First-principles data

Formula & Space group & Case & Functional & Remark & Result & measured \\
\hline
HfPtPdCu & I-4m2 & +2.4% biaxial strain parallel to (001) & rMS-RPBEl & - & DOS near E_F (about ±0.2 eV) 0.368 states/eV per atom; average Fermi velocity 5.608 10⁵ m/s; mean biaxial stress (tension positive) 5.036 GPa & - \\
Bi4O7 & P-1 & -2% biaxial strain parallel to (001) & PBEsol & doubtful & relative permittivity ε_r (electronic contribution, averaged over directions) 7.177; directionally averaged long-wavelength refractive index 2.679 & - \\
AlN & F-43m & -1% uniaxial strain along [111] & r²SCAN & - & calculated direct band gap 4.892 eV & AlN (F-43m): smallest direct gap = 5.93 eV (film, spectroscopic ellipsometry) \\
HfZr2TiO8 & Cmm2 & - & PBE0 & - & calculated direct band gap 5.013 eV & - \\
B3 ZnO & - & -1.6% biaxial strain parallel to (110) & r2SCAN0 & - & calculated bandgap 3.38 eV & unstrained ZnO (zinc blende, F-43m): band gap = 3.27 eV \\
ordered Ga0.5Al0.5BN2 & R3m & +2% biaxial strain parallel to (0001) & HSE06+BSE & - & lowest direct exciton binding energy 0.405 eV; optical gap (lowest bright exciton) 4.418 eV; real part of the complex refractive index at 589 nm with excitonic effects 2.249 & - \\
BeZn3Se2Te2 & Pmm2 & at 3 GPa & r²SCAN & without LO-TO splitting & top zone-centre optical mode 498 cm⁻¹ & - \\
Ru2CuAl3 & Cmmm & - & r2SCAN+rVV10 & - & cell volume per atom 13.0 Å³/atom & - \\
hexagonal diamond Si & - & +1.5% biaxial strain parallel to (10-10) & PBEsol & - & lowest zone-center optical phonon frequency (negative if imaginary) 99.77 cm⁻¹; Tr(κ_L)/3 at 300 K 95.11 W/(m·K); κ_L (⊥ c, 300 K) 98.75 W/(m·K); lattice thermal conductivity κ_L along c at 300 K 87.82 W/(m·K); mean phonon thermal conductivity κ_ph at 300 K, excluding phonon-isotope scattering 99.59 W/(m·K) & unstrained Si (Fd-3m): thermal conductivity = 156 W/(m K) (300 K, bulk), thermal conductivity = 150 W/(m K) (bulk) \\
Pd2NiGe4 & R-3m & - & HSE06 & - & lowest zone-center optical phonon frequency (negative if imaginary) 53.33 cm⁻¹ & - \\
Y2Fe4Si3Ge & Amm2 & - & PBEsol & - & lowest zone-center optical phonon frequency (negative if imaginary) 112.2 cm⁻¹ & - \\
CaLaNiCu & Amm2 & uniaxial [001] strain of -4.5% & HSE06 & - & lowest zone-center optical phonon frequency (negative if imaginary) 78.46 cm⁻¹ & - \\
ordered Zn0.5Hg0.5Se0.25Te0.75 & Pmm2 & - & LDA & - & enthalpy of formation -0.28 eV atom⁻¹ & - \\
ordered Rb0.5Cs0.5AgTe & C2/m & - & HSE06 & - & cell volume per atom 36.7 Å³/atom & - \\
MgAl4 & I4/m & - & r²SCAN & - & ab-plane electron-phonon resistivity at 300 K 3.987 μΩ-cm; phonon-limited electrical resistivity ρ_c at 300 K 3.469 μΩ-cm; λ_ep 0.430; average distance an electron travels between collisions at 300 K 18.46 nm & - \\
ordered Cs0.5Rb0.5CdP & P4mm & +0.8% biaxial strain parallel to (001) & rev-vdW-DF2 & - & energy relative to the unstrained structure 0.689 meV per atom; mean biaxial stress (tension positive) 0.465 GPa & - \\